DFT results

K2NbRuO6 (space group Fm-3m)
functional: DFT (r2SCAN)
electron-phonon coupling parameter: 0.214
electron mean free path at 300 K: 6.989 nm

PdLiIn2 (space group Fm-3m, #225)
functional: DFT (PBEsol)
electron-phonon coupling parameter: 0.428
electron mean free path at 300 K: 13.26 nm

CuAsS (space group Pmn21, #31), in the NiAsS lattice
functional: DFT (PBEsol)
electron-phonon coupling parameter: 0.611
electron mean free path at 300 K: 5.129 nm

PtNiSi2 (space group Pmc21), on the lattice of CoNiSi2
functional: DFT (PBEsol)
electron-phonon coupling parameter: 0.340
electron mean free path at 300 K: 8.900 nm

MgPtPdAu (space group Pmmm, #47)
functional: DFT (PBEsol)
electron-phonon coupling parameter: 0.257
electron mean free path at 300 K: 16.31 nm

Ti2NbAu (space group Fm-3m, #225)
functional: DFT (r2SCAN)
remark: doubtful: two programs disagree under PBEsol
electron-phonon coupling parameter: 0.172

HfTiC (space group Fmmm, #69), in the HfMoC lattice
functional: DFT (PBEsol)
electron-phonon coupling parameter: 0.698
electron mean free path at 300 K: 2.772 nm

AgCu2Pt (space group Ama2, #40)
functional: DFT (r2SCAN)
electron-phonon coupling parameter: 0.138
electron mean free path at 300 K: 28.52 nm

Y2PtCuAl4 (space group Amm2)
functional: DFT (r2SCAN)
electron-phonon coupling parameter: 0.204
electron mean free path at 300 K: 12.65 nm

Nb4CN3 (space group Cmm2)
functional: DFT (r2SCAN)
electron-phonon coupling parameter: 0.267
electron mean free path at 300 K: 7.487 nm

W3V (space group Fm-3m, #225)
functional: DFT (r2SCAN)
electron-phonon coupling parameter: 0.186
electron mean free path at 300 K: 22.85 nm

L12 PdAu3 (space group Pm-3m)
functional: DFT (PBEsol)
electron-phonon coupling parameter: 0.115
electron mean free path at 300 K: 40.73 nm

ordered Mo0.25W0.75 (space group P2/m, #10), in the TiW3 lattice
functional: DFT (PBEsol)
electron-phonon coupling parameter: 0.304
electron mean free path at 300 K: 16.08 nm

Ta2NbCN2 (space group Cm, #8)
functional: DFT (r2SCAN)
electron-phonon coupling parameter: 0.355
electron mean free path at 300 K: 5.388 nm

V6PtCd (space group Pm-3)
functional: DFT (PBEsol)
remark: doubtful
electron-phonon coupling parameter: 0.754
electron mean free path at 300 K: 1.322 nm

Ca2Zn3Al (space group Cm, #8)
functional: DFT (r2SCAN)
electron-phonon coupling parameter: 0.322
electron mean free path at 300 K: 9.548 nm

YScPdCu (space group Amm2, #38)
functional: DFT (r2SCAN)
electron-phonon coupling parameter: 0.351
electron mean free path at 300 K: 6.001 nm

BaZnAuGa2 (space group Imm2)
functional: DFT (r2SCAN)
electron-phonon coupling parameter: 0.626
electron mean free path at 300 K: 5.813 nm

HfTaTiSi6 (space group P2, #3)
functional: DFT (r2SCAN)
electron-phonon coupling parameter: 0.268
electron mean free path at 300 K: 14.67 nm

Mg2Sc6O (space group Fm-3m, #225)
functional: DFT (r2SCAN)
electron-phonon coupling parameter: 0.467
electron mean free path at 300 K: 3.054 nm

HfTi2CuAu2Al3 (space group Amm2, #38)
functional: DFT (r2SCAN)
remark: doubtful
electron-phonon coupling parameter: 0.302
electron mean free path at 300 K: 3.901 nm

Ti2Al (space group Cmcm, #63)
functional: DFT (PBEsol)
electron-phonon coupling parameter: 0.463
electron mean free path at 300 K: 2.699 nm

infinite-layer CaCuO2, (110) plane strained biaxially by +1.6%
functional: DFT (r2SCAN)
electron-phonon coupling parameter: 0.123
electron mean free path at 300 K: 28.77 nm

Y2RhAgAl4 (space group Amm2, #38)
functional: DFT (r2SCAN)
electron-phonon coupling parameter: 0.349
electron mean free path at 300 K: 6.503 nm

TaNb5N3 (space group Cm, #8)
functional: DFT (r2SCAN)
electron-phonon coupling parameter: 0.458
electron mean free path at 300 K: 4.833 nm

Sc3Zr (space group Cmmm, #65)
functional: DFT (r2SCAN)
remark: doubtful
electron-phonon coupling parameter: 0.868
electron mean free path at 300 K: 1.301 nm

Mg2PtAg (space group Fm-3m, #225)
functional: DFT (PBEsol)
electron-phonon coupling parameter: 0.246
electron mean free path at 300 K: 21.92 nm

Ba2Ir2Zn (space group Immm, #71)
functional: DFT (r2SCAN)
remark: doubtful
electron-phonon coupling parameter: 2.038
electron mean free path at 300 K: 3.503 nm

SrLaN4 (space group C2, #5)
functional: DFT (r2SCAN)
electron-phonon coupling parameter: 0.424
electron mean free path at 300 K: 5.670 nm

rocksalt ZrN
functional: DFT (r2SCAN)
electron-phonon coupling parameter: 0.839
electron mean free path at 300 K: 4.783 nm
experimental value: electron–phonon coupling constant 0.6266 (by McMillan's formula)